cubic VN by PBE → length of lattice vector a 4.118 Å, ρ_calc 6.176 g cm⁻³, ⟨d_NN⟩ 2.059 Å, minimum pair distance r_min around V sites 2.059 Å; vs measured: a = 4.134 Å (NaCl type), density = 6.04 g/cm³ (rocksalt, X-ray density)
AlB2-type Al₂Th by LDA+SOC → formation enthalpy -0.43 eV/atom; vs measured: formation enthalpy = -140 kJ/mol, or -0.485 eV/atom (298 K, direct synthesis calorimetry)
Mn₃FeLi₂O₈ (space group No. 160) by PBEsol (remark: doubtful) → average DOS within approximately ±0.4 eV of the Fermi level 0.314 states/eV per atom, spin polarization near E_F 11.20 %
Nb₂LiNaO₆ (space group No. 146), -0.5% biaxial strain in the (10-10) plane by PET-OMAD-S (machine-learned potential) → elastic strain energy 0.375 meV atom⁻¹, direction-averaged in-plane stress σ_ip (positive for tension) -1.073 GPa
Al₄In₂N₃Sb₃ (space group No. 156) by r2SCAN+SOC → average DOS within approximately ±0.4 eV of the Fermi level 0.252 states/eV per atom
cubic CaTiO3 (space group Pm-3m), at 6 GPa by LDA → mean atomic volume 10.8 Å³/atom; vs measured: CaTiO3 (Pnma) at ambient pressure: volume = 11.18 Å³/atom (diffraction)
ScInSb2S6, sheet by MS2 (remark: doubtful) → ionization energy 5.76 eV
Sc₂O₃ (space group No. 160) by HSEsol → computed E_g (direct) 5.230 eV; vs measured: Sc2O3 (Ia-3): band gap = 5.7 eV
Fe₃C₂ (space group No. 139), +1.5% biaxial strain in the (001) plane by PBE → average DOS within approximately ±0.2 eV of the Fermi level 0.985 states/eV per atom, spin polarization near E_F -44.64 %, max. atomic spin moment m_s 2.096 Bohr magnetons, direction-averaged in-plane stress σ_ip (positive for tension) 6.594 GPa
Al₂In₄P₃Sb₃ (space group No. 8) by r2SCAN → hole effective mass (harmonic mean over directions) 0.153 m_e
TiSrO₃ (space group No. 194), +1.2% biaxial strain in the (0001) plane by PBE → length of lattice vector a 5.694 Å, c-axis length 13.77 Å, ρ_calc 4.729 g cm⁻³, ⟨d_NN⟩ 2.109 Å, min. Sr–1NN distance 2.661 Å, largest Sr–ligand distance in the first coordination shell 2.865 Å; vs measured: unstrained TiSrO3 (Pm-3m): density = 5.13 g/cm³ (synthetic)
FeSe (space group No. 129) by r2SCAN (remark: not the ground state; doubtful) → average DOS within approximately ±0.2 eV of the Fermi level 0.689 states/eV per atom, Fermi-surface average of v_F 2.574 10⁵ m/s
LuLaCO (space group No. 160) by PBEsol → formation enthalpy -1.60 eV/atom
GaAlCu₂O₄ (space group No. 162) by revPBE → electron band mass 0.56 m_e
Sn₂PdAgAu₄ (space group No. 160) by LAK → average DOS within approximately ±0.2 eV of the Fermi level 0.272 states/eV per atom
CuSnO2 (space group P4mm), -3.6% biaxial strain in the (001) plane, other dimensions held by LDA → computed band gap 0.00 eV
FeCo2CSn (space group P4/mmm), +2.25% shear strain between [001] and [110] by PBE → ⟨d_NN⟩ 2.085 Å, min. Co–1NN distance 1.922 Å, largest Co–ligand distance in the first coordination shell 1.922 Å
Ga₄Ag₃ (space group No. 38) by PET-MAD-S 1.6 (machine-learned potential) (remark: without LO-TO splitting) → maximum zone-center phonon frequency (no LO-TO splitting) 196 cm-1
FeF2 (space group P42/mnm) by PBEsol → mean atomic volume 11.8 Å³/atom; vs measured: volume = 12.16 Å³/atom (diffraction)
Y3Sc4GaN8 (space group Pm) by PBE → average Ga-site bond length (6 nearest neighbors) 2.312 Å
Cu2As2O7 (space group C2), +2% biaxial strain in the (100) plane, other dimensions held by PBE (remark: not the ground state; doubtful) → elastic strain energy 6.394 meV atom⁻¹
Ti₂ZrPb₃O₉ (space group No. 99), +0.75% biaxial strain in the (001) plane by PBE → electron band mass 0.95 m_e
Ti₂ZrHfO₈ (space group No. 6), +1% uniaxial strain along [001] by PBE → computed E_g (direct) 3.455 eV
Ga₄PAs₃ (space group No. 38), -3% biaxial strain in the (001) plane by PBEsol → hole effective mass (harmonic mean over directions) 0.120 m_e, elastic strain energy 16.06 meV atom⁻¹, direction-averaged in-plane stress σ_ip (positive for tension) -4.054 GPa
TaPt3Se8 (space group P2/m), +2.4% biaxial strain in the (100) plane by PBE+D3(BJ) → mean atomic volume 21.3 Å³/atom
AlTiBi₂O₆ (space group No. 87), at 12 GPa by PET-OMAD-S (machine-learned potential) → mean atomic volume 10.7 Å³/atom
Ti₂ZrSr₃O₉ (space group No. 164) by WC → computed band gap 2.14 eV
SiGe (space group No. 166), -1.5% biaxial strain in the (11-20) plane, other dimensions held by PBEsol → lowest optical phonon frequency at Γ (imaginary shown as negative) 69.24 cm-1
ScInNa₂F₆ (space group No. 225) by PBEsol (remark: without LO-TO splitting) → maximum zone-center phonon frequency (no LO-TO splitting) 513 cm-1
BiInCu₃Au (space group No. 187) by PBE → average DOS within approximately ±0.2 eV of the Fermi level 0.313 states/eV per atom
SnPbK₂Br₆ (space group No. 123) by PET-OMat-S (machine-learned potential) (remark: without LO-TO splitting) → maximum zone-center phonon frequency (no LO-TO splitting) 153 cm-1
Ni₃Co₃Fe₂ (space group No. 115), +0.75% biaxial strain in the (001) plane by MACE-MPA-0 (machine-learned potential) → mean atomic volume 11.3 Å³/atom